Simulation summary

cubic AlP | LAK | cell volume per atom 21 A^3/atom
PtSe₂, isolated sheet, both in-plane lattice constants changed by +3% | DFT-PBEsol | softest optical mode frequency at q = 0 (negative if unstable) 174.0 cm-1
SnSTe, sheet, +1% biaxial strain in its plane | DFT (LDA) | N(E) within ~0.2 eV of EF 0.257 states/eV per atom
rhombohedral AsIMg₂ in R3m | MS2 | calculated Eg^dir 1.329 eV
monoclinic Al₃GaN₄ in Cm, 46% unlike-species pairs, Cm ordering | DFT-PBEsol | calculated energy gap 3.5 eV [experimental value: Al0.75Ga0.25N (alloy, wurtzite, P63mc): band gap = 5.25 eV (film, 300 K, deep-UV photoluminescence)]
LiGe2C4 in Amm2 | PET-OMAD-S (machine-learned potential) (remark: doubtful: it relaxed to a cell whose proportions differ from the given one's by over 8%; without LO-TO splitting) | highest-frequency Γ mode without LO–TO splitting 1335 cm-1
trigonal GaN₂Sb in P3m1 | revPBE (remark: doubtful: it relaxed to a cell whose proportions differ from the given one's by over 8%) | enthalpy of formation 0.3 eV/atom
monoclinic CoNi₂PtSi₄ in Pm, ε_[010] = +0.8%, uniaxial | DFT-PBEsol | N(E) within ~0.2 eV of EF 0.280 states/eV per atom | strain-induced change in total energy 0.196 meV/atom | longitudinal stress in uniaxial tension (+) or compression (−) 0.854 GPa
Mg2ZnO3 in I4/mmm, +1.6% uniaxial strain along [100] | DFT (LDA) | softest optical mode frequency at q = 0 (negative if unstable) 164.6 cm-1
tetragonal IInPSc in P4mm | rev-vdW-DF2 (remark: doubtful) | N(E) within ~0.2 eV of EF 0.099 states/eV per atom
Al4PN2Sb in Pmm2 | DFT-PBEsol | enthalpy of formation -0.5 eV/atom
Sn5S2Se3 in R-3m, -2% uniaxial strain along [100] | DFT-PBE | strain-induced change in total energy 1.949 meV/atom | longitudinal stress in uniaxial tension (+) or compression (−) -1.155 GPa